[r2SCAN+rVV10] Br1 Pt1 Te1 [P42/mmc, tetragonal]: net spin moment = 0.00 μB/atom
[r2SCAN+rVV10] Ni1 Te2 Tl2 [Pbam, orthorhombic]: volume = 27.7 Å³ per atom
[HSE06] Na3P [Fm-3m]: calculated bandgap energy = 1.41 eV
[r2SCAN+rVV10] hexagonal copper(II) sulfide: volume = 16.6 Å³ per atom [observed: volume = 17.04 Å³/atom (diffraction)]
[r²SCAN] In2 Rb1 S4 Tl1 [P4/mcc, tetragonal]: volume = 26.9 Å³ per atom
[r²SCAN] D8₈ Mn5Si3: largest local moment = 3.25 μ_B, magnetisation μ_0M = 1.62 T, unsigned degree of spin polarisation at E_F = 8 %, min(E_non-FM) − E_FM = 88 meV per magnetic atom [observed: ordered moment = 2.3 μB (for Mn, the largest of the sites' moments)]
[r²SCAN] ScRh3B [Cm], no spin: D_calc = 8.90 g/cm^3, crystal binding energy relative to isolated atoms = 6.06 eV/atom, total DOS at the Fermi energy = 0.67 per eV per atom
[PBE] Ti4B6N [R-3m], no spin: D_calc = 4.65 g/cm^3, crystal binding energy relative to isolated atoms = 6.96 eV/atom, total DOS at the Fermi energy = 0.40 per eV per atom
[r²SCAN] cubic strontium titanate: G = 122 GPa, Young modulus = 302 GPa [observed: shear modulus = 117 GPa (cubic perovskite), Young's modulus = 267 GPa]
[HSE06] F3 Ni2 O1 [Amm2, orthorhombic]: calculated bandgap energy = 2.42 eV
[r2SCAN+U] Co1 F6 Os1 [P-1, triclinic]: formation enthalpy = -2.05 eV/atom
[PBE] cesium hexabromoplatinate [Fm-3m, cubic]: volume = 37.6 Å³ per atom
[HSE06] I10 Os1 Y6 [P-1, triclinic]: calculated bandgap energy = 0.68 eV
[r2SCAN+rVV10] lead iodide [I-42d, tetragonal]: formation enthalpy = -0.51 eV/atom [observed: PbI2 (P-3m1): formation enthalpy = -42 kcal/mol, or -0.607 eV/atom (298 K)]
[HSE06] Ag2 K2 Te4 Zr1 [C222, orthorhombic]: volume = 34.6 Å³ per atom
[r2SCAN+rVV10] chromium sulfide bromide [Pmmn, orthorhombic]: formation enthalpy = -1.07 eV/atom